Calculated properties

compound	space group	system	expt.	functional	remark	result
tetragonal Th2Rh	#140	-	-	DFT (r2SCAN)	-	calculated density 12.21 g/cm3; energy of cohesion 6.37 eV/atom; DOS at the Fermi level 0.998 per eV per atom
0.8 µm thick Ga4P3Sb layer with a doping concentration of 1 × 10¹⁶ cm⁻³	-	-	-	VASP (PBE)	-	breakdown voltage (BV) 19.7 V; log10(J_tunnel) at V_BR 1.77 A/cm²; drift velocity of electrons at the breakdown electric field 0.657 10⁷ cm/s; electric field at α_p = 10⁴ cm⁻¹ 0.244 MV/cm
palladium homoepitaxy on the (100) surface at a growth temperature of 440 K and a growth rate of 0.5 ML/s	-	-	-	VASP (PBE)	-	activation energy for terrace diffusion 0.737 eV; total barrier for downward step crossing 0.901 eV; log10 of the island density in cm⁻² 12.69; uncovered seed fraction at 1 ML 30.3 %; atoms exchanged into the seed 0.0 %
orthorhombic CsInZr2O6	#71	(010) slab	-	r2SCAN+rVV10	-	ionization potential 4.42 eV
rhombohedral Hf2TaSe2S4	#166	-	-	DFT (r2SCAN)	-	maximum atomic magnetic moment μ_max 0.45 μB; saturation magnetization 0.05 T; unsigned degree of spin polarisation at E_F 64 %; energy of the lowest non-ferromagnetic order relative to the ferromagnetic state 0.0 meV per magnetic atom
cubic Ca4Mg4Fe3H22	#215	-	-	DFT (r2SCAN)	-	calculated bandgap energy 2.00 eV
NaGaSiTe4	I-4	-	-	r2SCAN+rVV10	-	formation energy per atom -0.43 eV/atom
LaWN3	R3c	-	-	DFT (r2SCAN)	-	magnetization M 0.00 μ_B/atom
tetragonal BaSc3Sb2	#129	-	-	DFT (PBE)	-	formation energy per atom -0.74 eV/atom
orthorhombic LiMgTa4O12	#65	(010) slab	-	DFT (r2SCAN)	-	E_surf 0.90 J m⁻²
MoS2 with 10^20.55 niobium dopant atoms per cubic centimetre, synthesized at 1100 °C with the anion share set to 0.7	-	-	-	our DFT code (r2SCAN)	-	log10 p (cm^-3) 20.55; E_A − E_V 0.0980 eV; supersaturation of the dopant -0.197 eV
tetragonal Mg2CuSb2	#122	-	-	DFT (r2SCAN)	-	formation energy per atom -0.32 eV/atom
tetragonal Na3MoO4Cl	#129	-	-	hybrid DFT (HSE06)	-	calculated bandgap energy 5.88 eV
TiOCl2	Imm2	-	-	r2SCAN+rVV10	-	calculated bandgap energy 2.20 eV
tetragonal NaLaS2	#141	-	-	DFT (r2SCAN)	-	magnetization M 0.00 μ_B/atom
ScAlO3	R3c	-	-	DFT (r2SCAN)	-	electronic contribution to the dielectric constant 3.90; minimum optical phonon frequency at q = 0 242 1/cm; highest zone-centre vibrational frequency including the LO shift 803 1/cm
orthorhombic CaHPO4	#36	-	-	DFT (r2SCAN)	-	magnetization M 0.00 μ_B/atom
orthorhombic CaPtAl	#62	-	-	DFT (r2SCAN)	-	calculated density 7.29 g/cm3; energy of cohesion 4.82 eV/atom; DOS at the Fermi level 0.42 per eV per atom
Ga3InAs4 strained by +0.25% and capped with InP, cation layer first	-	-	-	our DFT code (PBE)	positive if it keeps its carrier in the second material	offset between the valence band maxima 0.305 eV; ΔE_c 0.339 eV
tetragonal Li2WO4	#122	-	Li2WO4 (C2/c): volume 10.36 Å³/atom (diffraction)	DFT (r2SCAN)	-	volume per atom 12.5 Å3/atom
cubic Ba2Pd	#225	(331) slab	-	r2SCAN+rVV10	-	E_surf 0.51 J m⁻²
hexagonal Li3(SO4)I	#186	-	-	DFT (r2SCAN)	-	calculated density 3.13 g/cm3; ΔE vs. competing phases 62 meV atom⁻¹; energy of cohesion 4.09 eV/atom
double perovskite Ba2InNbO6	-	-	-	a hybrid's calculation of manganese's light (HSE06 ΔSCF on r2SCAN+U's structure, scaled to measurement)	-	E(²E) of Mn⁴⁺ 1.81 eV
cubic perovskite BaFeO3	-	-	BaFeO3 (perovskite type): density 6.303 g/cm³ (X-ray cell volume)	r2SCAN+U	-	calculated density 6.44 g/cm3; ΔE vs. competing phases 46 meV atom⁻¹; DOS at the Fermi level 0.17 per eV per atom